First-principles data

At the DFT-r2SCAN level, Ge3 Ir4 Ti1 (I4/mmm, No. 139) shows an average DOS within approximately ±0.2 eV of the Fermi level of 0.781 states/eV per atom.
According to DFT-HSE06, Al3 As2 B3 N4 (P3m1, No. 156) has a calculated band gap E_g of 0.00 eV.
At the DFT-r2SCAN level, C3 Ti2 Zr2 (C2/m, No. 12) shows a lattice parameter a of 10.86 Å, a cell parameter along the b axis of 3.258 Å, a cell length c of 5.481 Å, a density of 5.553 g cm⁻³, an average distance from each atom to its closest neighbor of 2.178 Å and a conventional unit cell angle β of 104.4 degrees.
According to DFT (LDA), Mo1 Rb4 S4 (P-43m, No. 215) has an enthalpy of formation of -0.95 eV atom⁻¹.
According to DFT-PBEsol, YN2 (Fm-3m) has a volume per atom of 13.5 Å³ per atom.
At the vdW-DF2 level, LaFePdSb2 (P4/nmm) shows an average DOS within approximately ±0.2 eV of the Fermi level of 0.802 states/eV per atom.
According to DFT-PBEsol, Ga1 Hf1 Ni1 (P-62m, No. 189) ((0001) in-plane biaxial strain of +3%) has a calculated band gap E_g of 0.00 eV.
According to DFT-r2SCAN, In9 Ir2 Sr1 (P6/mmm, No. 191) ((11-20) in-plane biaxial strain of -2.4%) has a lattice parameter a of 8.826 Å, a cell length c of 4.153 Å, a density of 8.726 g cm⁻³, an average distance from each atom to its closest neighbor of 2.821 Å, a shortest Sr–X distance (X in the first shell) of 3.660 Å and a longest Sr bond length in the first coordination shell of 4.567 Å.
At the DFT-PBEsol level, Ge3 Pb1 Te4 (R3m, No. 160) (under 1 GPa) shows a median optical excitation energy of 1.626 eV.
At the DFT-HSE06 level, Sc3In5 (Cmmm) (remark: without LO-TO splitting) shows a top zone-centre optical mode of 232 1/cm.
At the GAM level, S1 Te2 Zn3 (P3m1, No. 156) shows an enthalpy of formation of -0.37 eV atom⁻¹.
According to WC+U, Cr1 Cu1 O3 S1 Sr2 (Pmmn, No. 59) (collinear uudd ordering) has a total magnetic moment per atom of 0.00 μ_B/atom.
At the PET-OMat-S (machine-learned potential) level, MnCoCd2 (P4/mmm) (remark: without LO-TO splitting) shows a top zone-centre optical mode of 215 1/cm.
According to PBEsol+DMFT, a two-dimensional crystal of Mo2 S6 W1 (biaxially strained in plane by +1.5%) has a largest lasting magnetic moment of any d shell in the paramagnetic regime of 0.000 μB and a largest instantaneous d-shell magnetic moment of 1.723 μB.
At the MACE-MPA-0 (machine-learned potential) level, Co1 Fe4 Ni3 (P4mm, No. 99) ((100) in-plane biaxial strain of +2%) shows a strain energy of 10.48 meV/atom and a mean in-plane stress σ_∥ (positive = tensile) of 7.152 GPa.
According to PET-OMat-S (machine-learned potential), Ge2 N1 Sc4 (I4/mmm, No. 139) has a second-order elastic constant C44 of 42.75 GPa, a Poisson's ratio ν_H in the Hill approximation of 0.248, a longitudinal sound velocity v_l (polycrystalline) of 6.279 km s⁻¹, a shear sound speed (polycrystalline) of 3.634 km s⁻¹ and a Θ_D (elastic) of 453.7 K.
At the DFT-PBEsol level, Ga1 In1 O4 Sr1 (Imma, No. 74) shows a hole conductivity effective mass (directional harmonic mean) of 2.308 m_0.
At the r2SCAN+rVV10 level, TaNiTe5 (Cmcm) shows a VRH shear modulus G of 18.52 GPa, a Young's modulus (Voigt–Reuss–Hill average) of 47.62 GPa and a Poisson's ratio ν_H in the Hill approximation of 0.285.
According to rVV10, CO2-III (Cmce, No. 64) (remark: doubtful: two programs disagree under rVV10) has a volume per atom of 14.0 Å³ per atom. As measured, CO2 (Pa-3) has a volume of 14.82 Å³/atom (150 K, diffraction).
At the MS1 level, Ba3 Fe1 O9 Sn2 (P-3m1, No. 164) (under 5 GPa) shows an average DOS within approximately ±0.4 eV of the Fermi level of 0.090 states/eV per atom, a spin polarization near the Fermi level of 98.98 % and a largest on-site spin moment of 3.448 μB.
According to DFT-PBEsol, infinite-layer SrCuO2 (P4/mmm, No. 123) has a second-order elastic constant C13 of 48.12 GPa, a second-order elastic constant C33 of 175.2 GPa, a second-order elastic constant C44 of 54.52 GPa, a Poisson's ratio ν_H in the Hill approximation of 0.257, a longitudinal sound velocity v_l (polycrystalline) of 6.104 km s⁻¹ and a shear sound speed (polycrystalline) of 3.489 km s⁻¹.
At the DFT-PBEsol level, Cu1 Hf1 Pd1 (I4mm, No. 107) shows a bulk elastic modulus of 168 GPa.
According to DFT-PBEsol, PtO2F (C2221) has a Θ_D (elastic) of 179.8 K.
According to SOGGA, LaAg3Sb2 (P-3m1) has a volume per atom of 22.3 Å³ per atom.